DFT results

We ran DFT-PBE on chalcopyrite BeSiN2 in I-42d and found that its E_f is -1.2 eV per atom.

When orthorhombic Cr3GeC in Cmcm, No. 63 is calculated with DFT-PBE, the calculated bandgap energy is 0.0 eV.

We ran HSEsol on monoclinic cesium silver scandium telluride CsAg2Sc3Te6 in C2/m, No. 12 and found that its V/N is 31 Å³ per atom.

We ran DFT-r2SCAN on monoclinic cerium niobium oxide CeNb3O9 in C2/m, No. 12 and found that its density is 5.99 g/cm³, its decomposition energy ΔEd (compound minus competing phases) is 4 meV/atom and its cohesive energy is 6.87 eV per atom.

When marcasite lithium superoxide in Pnnm, No. 58 (compare: mixture) is calculated with DFT-PBE, the PBE-optimized volume is 8.95 Å³ per atom, the formation energy ΔEf at the Perdew–Burke–Ernzerhof level is -0.914 eV per atom and the highest PBE-calculated magnetic moment on any atom is 0.00 Bohr magnetons. As measured, it has a volume of 9.61 Å³/atom (diffraction).

We ran DFT-r2SCAN on hexagonal manganese iron tungsten oxide Mn3Fe2WO9 in P63cm, No. 185 and found that its density is 6.21 g/cm³ and its cohesive energy is 5.45 eV per atom.

When tetragonal V-Ga compound V2Ga in I4/mcm, No. 140 is calculated with DFT-PBE, the density is 6.66 g/cm³, the decomposition energy ΔEd (compound minus competing phases) is 134 meV/atom, the cohesive energy is 4.52 eV per atom and the electronic DOS g(EF) is 0.89 per eV per atom.

We ran DFT-r2SCAN on LiOH in P1 and found that its total magnetic moment per atom is 0.0 Bohr magnetons per atom.